{"formula": "AgTlSe", "sg": "Pnma", "xc": "HSE06", "calculated direct band gap [eV]": 1.212}
{"formula": "SnLaRbBr6", "sg": "P312, trigonal", "case": "(11-20)-plane biaxial strain: +2%", "xc": "HSE06", "calculated direct band gap [eV]": 4.334}
{"formula": "SiSb2Te4", "sg": "R-3m, rhombohedral", "xc": "HSE06", "calculated direct band gap [eV]": 0.462}
{"formula": "half-Heusler ScPdSb", "sg": "F-43m", "case": "+1.5% biaxial strain in the (001) plane", "xc": "mTASK", "calculated direct band gap [eV]": 1.291}
{"formula": "GaAl2N3", "sg": "P-3m1", "case": "at 8 GPa", "xc": "DSH", "calculated direct band gap [eV]": 6.479, "lab value": "GaAl2N3 (alloy, P63mc): band gap 4.87 eV (film, optical transmittance and reflectance)"}
{"formula": "KCl2", "sg": "I4/mmm, tetragonal", "xc": "HLE16", "calculated direct band gap [eV]": 2.586}
{"formula": "Ag2KPO4", "sg": "I-42m, tetragonal", "xc": "HSE06", "calculated direct band gap [eV]": 3.531, "reciprocal of the direction-averaged inverse hole effective mass [mₑ]": 1.164}
{"formula": "HP3-SiS2", "xc": "PBEsol", "calculated direct band gap [eV]": 3.005}
{"formula": "Al5N2P2As", "sg": "Imm2", "xc": "r2SCANh", "calculated direct band gap [eV]": 2.612}
{"formula": "AlIn3SbP3", "sg": "Pmm2, orthorhombic", "xc": "HSE06", "calculated direct band gap [eV]": 1.202}
{"formula": "GaAlS2Se", "sg": "Cm", "case": "+1% biaxial strain in the (100) plane, other dimensions held", "xc": "HSE06", "calculated direct band gap [eV]": 3.043, "ΔE vs. the undeformed cell [meV/atom]": 1.281, "mean in-plane normal stress in the tension-positive convention [GPa]": 0.856}
{"formula": "CdAg2SiSe3Te", "sg": "Cm, monoclinic", "case": "(100)-plane biaxial strain: -3%", "xc": "DD-PBE0", "calculated direct band gap [eV]": 1.111}
{"formula": "Rb4HCl2Br", "sg": "P2/m", "case": "+0.5% uniaxial strain along [100]", "xc": "rSCAN", "calculated direct band gap [eV]": 4.001}
{"formula": "AlGaB3N5", "sg": "R3m, rhombohedral", "xc": "HSEsol", "calculated direct band gap [eV]": 4.868, "reciprocal of the direction-averaged inverse hole effective mass [mₑ]": 0.916, "polycrystalline shear modulus in the Voigt-Reuss-Hill approximation [GPa]": 179.7, "isotropic Young's modulus in the Voigt–Reuss–Hill (VRH) scheme [GPa]": 447.5, "c11 [GPa]": 533.7, "c12 [GPa]": 176.6}
{"formula": "ZnRb2Cl4", "sg": "I4/mmm, tetragonal", "xc": "HSE06", "calculated direct band gap [eV]": 5.086}
{"formula": "BaSiF6", "sg": "Fm-3m", "xc": "HSE06", "calculated direct band gap [eV]": 9.070}
{"formula": "BeSrPH", "sg": "P3m1, trigonal", "xc": "r2SCAN", "calculated direct band gap [eV]": 2.692}
{"formula": "CuKH2", "sg": "C2/m, monoclinic", "xc": "RS-DDH", "calculated direct band gap [eV]": 3.276}
{"formula": "NiAs-type MgTe", "sg": "P63/mmc, hexagonal", "case": "(11-20)-plane biaxial strain: +3%", "xc": "HSE06", "calculated direct band gap [eV]": 2.435, "lab value": "unstrained MgTe (F-43m): band gap 3.5 eV (quoted in the Experimental column of Table 1)"}
{"formula": "Cd3ZnSe2Te2", "sg": "Cmm2, orthorhombic", "xc": "revPBE0", "calculated direct band gap [eV]": 2.134}
{"formula": "Rb2SBr4I2", "sg": "C2/m, monoclinic", "xc": "evGW0@r2SCAN", "calculated direct band gap [eV]": 2.726}
{"formula": "AlLuB2O6", "sg": "R-3, rhombohedral", "xc": "r2SCAN", "calculated direct band gap [eV]": 6.543}
{"formula": "Al3AsSb2", "sg": "I-4m2, tetragonal", "case": "+3% uniaxial deformation along [001]", "xc": "HSE06", "calculated direct band gap [eV]": 1.555}
{"formula": "HfSr2O4", "sg": "Pbam, orthorhombic", "case": "(001)-plane biaxial strain: -3%", "xc": "HSE06", "calculated direct band gap [eV]": 5.002, "ΔE vs. the undeformed cell [meV/atom]": 21.73, "mean in-plane normal stress in the tension-positive convention [GPa]": -8.065}